Computed values

formula, space group, system, method, result, measured
FeSeS, P2/m, -, DFT (r2SCAN), a-axis length 4.632 angstrom; lattice constant b 3.485 angstrom; c-axis lattice parameter 5.590 angstrom; crystal density 6.146 g/cc; average distance from each atom to its closest neighbor 2.288 angstrom; average distance between Se and its 4 nearest neighbours 2.347 angstrom, -
CuYbSb2, P4/nmm, -, DFT (r2SCAN), a-axis length 4.326 angstrom; c-axis lattice parameter 9.724 angstrom; crystal density 8.762 g/cc; average distance from each atom to its closest neighbor 2.873 angstrom; smallest interatomic separation 2.624 angstrom, -
Cd8S5SeTe2, Pmm2, "P(Te), site fraction 1/4", DFT (r2SCAN), a-axis length 4.222 angstrom; lattice constant b 8.522 angstrom; c-axis lattice parameter 12.21 angstrom; mean dopant-site bond length (CN = 4) 2.519 angstrom; relative change in volume per atom -2.149 %, -
AlPt3, P4/mbm, -, DFT-PBEsol, a-axis length 5.448 angstrom; c-axis lattice parameter 7.847 angstrom, "a = 5.465, c = 7.804 Å (GaPt3 type, powder XRD with LaB6 standard)"
GeSiO4, Cmmm, -, hybrid DFT (HSE06), a-axis length 6.038 angstrom; lattice constant b 6.107 angstrom; c-axis lattice parameter 2.763 angstrom, -
BeZnTe2, Cm, -, hybrid DFT (HSE06), a-axis length 13.77 angstrom; lattice constant b 4.150 angstrom; c-axis lattice parameter 7.241 angstrom; crystal density 5.370 g/cc; average distance from each atom to its closest neighbor 2.495 angstrom; lattice parameter β (conventional cell) 99.67 degrees, -
Pt3SSe2Te3, Cm, -, r²SCAN+rVV10, a-axis length 12.21 angstrom; lattice constant b 3.877 angstrom; c-axis lattice parameter 8.454 angstrom; crystal density 9.634 g/cc; average distance from each atom to its closest neighbor 2.568 angstrom; lattice parameter β (conventional cell) 94.14 degrees, -
W3Nb4, R-3m, "Ta(Nb) (next to 5 Nb and 3 W), site fraction 1/16", DFT (r2SCAN), a-axis length 4.568 angstrom; mean dopant-site bond length (CN = 8) 2.804 angstrom; relative change in volume per atom 0.023 %, -
Rh4LaSr2Sb3, C222, -, DFT-PBEsol, a-axis length 6.426 angstrom; lattice constant b 6.441 angstrom; c-axis lattice parameter 10.94 angstrom, -
Ta3Ba2NaO9, P-3m1, "S(O) (4-fold site), site fraction 1/18", DFT (r2SCAN), a-axis length 5.751 angstrom; c-axis lattice parameter 7.114 angstrom; mean dopant-site bond length (CN = 2) 2.394 angstrom; relative change in volume per atom 2.959 %, -
Cu4ZrS4, I-42m, -, hybrid DFT (HSE06), a-axis length 5.595 angstrom; c-axis lattice parameter 10.83 angstrom; crystal density 4.641 g/cc; average distance from each atom to its closest neighbor 2.359 angstrom; smallest interatomic separation 2.337 angstrom, -
La2AsSe, P4/mmm, -, DFT (r2SCAN), a-axis length 4.352 angstrom; c-axis lattice parameter 6.136 angstrom; crystal density 6.169 g/cc; average distance from each atom to its closest neighbor 3.068 angstrom; smallest interatomic separation 3.068 angstrom, -
delafossite silver aluminium oxide, R-3m, "Au(Ag), site fraction 1/7", DFT (r2SCAN), a-axis length 2.882 angstrom; c-axis lattice parameter 18.38 angstrom; mean dopant-site bond length (CN = 2) 2.059 angstrom; relative change in volume per atom 0.207 %, -
CdSrCs2As2, P-4m2, "Rb(Cs), site fraction 1/8", DFT (r2SCAN), a-axis length 5.011 angstrom; c-axis lattice parameter 8.523 angstrom; mean dopant-site bond length (CN = 13) 3.982 angstrom; relative change in volume per atom -0.701 %, -
InAl3Te4, P63mc, "As substituting for Te (site 1 of 4), 1 in 24", r²SCAN+D3(BJ), a-axis length 4.129 angstrom; c-axis lattice parameter 34.51 angstrom; mean dopant-site bond length (CN = 3) 2.437 angstrom; relative change in volume per atom -1.470 %, -
Sn2Pb2SSe3, P4mm, -, DFT (r2SCAN), a-axis length 4.280 angstrom; c-axis lattice parameter 12.22 angstrom, -
enargite-type Cu3SbS4, -, "In(Sb), site fraction 1/4", DFT (r2SCAN), a-axis length 7.532 angstrom; lattice constant b 6.531 angstrom; c-axis lattice parameter 6.273 angstrom; mean dopant-site bond length (CN = 4) 2.468 angstrom; relative change in volume per atom -0.325 %, -
Mg4Au3Ge, C2/m, -, DFT (r2SCAN), a-axis length 8.037 angstrom; lattice constant b 4.627 angstrom; c-axis lattice parameter 8.082 angstrom; crystal density 8.924 g/cc; average distance from each atom to its closest neighbor 2.813 angstrom; average distance between Au and its 8 nearest neighbours 2.839 angstrom, -
Ni3Ca2P4, P-4m2, "Pt(Ni) (site 1 of 3), site fraction 1/12", DFT (r2SCAN), a-axis length 3.898 angstrom; c-axis lattice parameter 9.181 angstrom; mean dopant-site bond length (CN = 4) 2.403 angstrom; relative change in volume per atom 1.303 %, -
InPd2Th2, P4/mbm, "Mg(In), site fraction 1/6", DFT (r2SCAN), a-axis length 7.894 angstrom; c-axis lattice parameter 3.858 angstrom; mean dopant-site bond length (CN = 14) 3.416 angstrom; relative change in volume per atom -0.007 %, -
YMg2Ge2, I4/mmm, "La(Y), site fraction 1/5", DFT (r2SCAN), a-axis length 4.248 angstrom; c-axis lattice parameter 11.78 angstrom; mean dopant-site bond length (CN = 16) 3.455 angstrom; relative change in volume per atom 1.500 %, -
ordered Hg0.25Zn0.75S, "Pmn21, orthorhombic", "B at the Zn position (site 1 of 2), 16.7% B substitution", DFT (r2SCAN), a-axis length 8.003 angstrom; lattice constant b 6.454 angstrom; c-axis lattice parameter 6.223 angstrom; mean dopant-site bond length (CN = 4) 1.954 angstrom; relative change in volume per atom -4.329 %, -
In4P3Sb, P1, "Pb substituting for In (site 1 of 8), 1 in 16", DFT (r2SCAN), a-axis length 4.305 angstrom; lattice constant b 7.481 angstrom; c-axis lattice parameter 14.72 angstrom; mean dopant-site bond length (CN = 4) 2.743 angstrom; relative change in volume per atom 1.484 %, -
KTaO3, Pm-3m, "Pd substituting for Ta, 1 in 7", DFT (r2SCAN), a-axis length 3.988 angstrom; mean dopant-site bond length (CN = 6) 2.008 angstrom; relative change in volume per atom -0.602 %, -
CuRh3Y2, R-3m, "Au(Cu), with 12.5% gold", DFT (r2SCAN), a-axis length 5.402 angstrom; c-axis lattice parameter 12.35 angstrom; mean dopant-site bond length (CN = 6) 2.659 angstrom; relative change in volume per atom 0.812 %, -
ZnPd2Pt5, I4/mmm, "Al(Pt) (next to 8 Pt and 4 Zn), site fraction 1/25", DFT (r2SCAN), a-axis length 3.904 angstrom; c-axis lattice parameter 15.60 angstrom; mean dopant-site bond length (CN = 12) 2.707 angstrom; relative change in volume per atom -0.286 %, -
SrBaGe2, Pmc2_1, -, DFT (r2SCAN), a-axis length 4.232 angstrom; lattice constant b 6.326 angstrom; c-axis lattice parameter 9.195 angstrom, -
IrNb2HfO8, Cmmm, -, DFT (r2SCAN), a-axis length 6.787 angstrom; lattice constant b 6.818 angstrom; c-axis lattice parameter 6.097 angstrom; crystal density 8.057 g/cc; average distance from each atom to its closest neighbor 2.017 angstrom; smallest interatomic separation 1.992 angstrom, -
triclinic bismuth orthoniobate, -, "S(O) (site 6 of 8), site fraction 1/16", hybrid DFT (HSE06), a-axis length 5.623 angstrom; lattice constant b 7.958 angstrom; c-axis lattice parameter 7.957 angstrom; mean dopant-site bond length (CN = 2) 2.475 angstrom; relative change in volume per atom 5.710 %, -
Ga3NiIr2Ti3, P-62m, -, DFT (r2SCAN), a-axis length 7.099 angstrom; c-axis lattice parameter 2.999 angstrom; crystal density 10.10 g/cc; average distance from each atom to its closest neighbor 2.552 angstrom; average distance between Ga and its 12 nearest neighbours 2.772 angstrom, -
Au4InSi, P-1, -, DFT-PBEsol, a-axis length 4.484 angstrom; lattice constant b 6.622 angstrom; c-axis lattice parameter 7.716 angstrom, -
HgCd2S2Te, I-4m2, "In(Cd), site fraction 1/10", DFT (r2SCAN), a-axis length 4.367 angstrom; c-axis lattice parameter 18.20 angstrom; relative change in volume per atom 1.047 %, -